Computed values

r²SCAN+D3(BJ) predicts that BiSI (P3m1) has a cell volume per atom of 33 Å³/atom. Experimentally, BiSI (Pnma) has a volume of 29.62 Å³/atom (diffraction). DFT (LDA) predicts that CuRhIr2 (I-4m2) has a cell volume per atom of 13 Å³/atom. PBEsol+D3(BJ) predicts that RbNaAg2Se2 (P-3m1) has a cell volume per atom of 23 Å³/atom. DFT-HSE06 gives FeCoNiZnN (Pmmm) a cell volume per atom of 11 Å³/atom. DFT-HSE06 predicts that Al3AgY3Ge2 (P-62m) has a cell volume per atom of 20 Å³/atom. PBEsol+SOC gives MgZrAuAg (F-43m) a cell volume per atom of 18 Å³/atom. DFT-PBEsol gives RhLiF4 (Cmmm) (under uniaxial strain of -1.2% in the [010] direction) a cell volume per atom of 11 Å³/atom. DFT-r2SCAN gives BSi2As (I-42d) (biaxial ε_∥ = +0.75%, (001) plane) a cell volume per atom of 16 Å³/atom. DFT-HSE06 gives B2NAs (P-4m2) a cell volume per atom of 9 Å³/atom. AM05 gives TiZr3O8 (P-43m) (biaxial ε_∥ = +1.6%, (001) plane) a cell volume per atom of 11 Å³/atom. BEEF-vdW predicts that CdGa4Bi4Se (R3m) has a cell volume per atom of 34 Å³/atom. DFT (LDA) gives Ti2SSeTe2 (P3m1) (biaxial ε_∥ = -1.2%, (0001) plane) a cell volume per atom of 22 Å³/atom. PET-OMat-S (machine-learned potential) gives ZnMgO2 (P-4m2) a cell volume per atom of 12 Å³/atom. DFT-r2SCAN gives Ag2ZnO4 (I41/a) a cell volume per atom of 12 Å³/atom. GFN1-xTB (tight binding) predicts that TiPt2S2Se4 (P3m1) (-0.5% biaxial strain in the (0001) plane) (remark: doubtful: it relaxed to a cell whose proportions differ from the given one's by over 8%) has a cell volume per atom of 18 Å³/atom. MS1 predicts that Ir2CaSiGe (I4mm) has a cell volume per atom of 17 Å³/atom. PET-OMAD-S (machine-learned potential) predicts that Pt3Cd (R-3m) has a cell volume per atom of 16 Å³/atom. DFT-HSE06 gives CuCs5As2 (R-3m) a cell volume per atom of 40 Å³/atom. AM05 gives LuCsTe2 (R-3m) a cell volume per atom of 37 Å³/atom. DFT-PBEsol gives ZnMn3C (Pm-3m) (biaxial ε_∥ = +2.4%, (110) plane) a cell volume per atom of 11 Å³/atom. BEEF-vdW gives InS (R3m) (biaxial ε_∥ = -1.2%, (0001) plane) a cell volume per atom of 29 Å³/atom. Experimentally, unstrained InS (Pnnm) has a volume of 23.29 Å³/atom (diffraction). HSE06+D3(BJ) gives CdFCl (R-3m) a cell volume per atom of 19 Å³/atom. PET-OMat-S (machine-learned potential) gives RhCoNb10 (C2/m) (biaxial ε_∥ = -3%, (100) plane) a cell volume per atom of 17 Å³/atom. rVV10 gives Cd2Rb2H4ClF (I4/mmm) a cell volume per atom of 18 Å³/atom.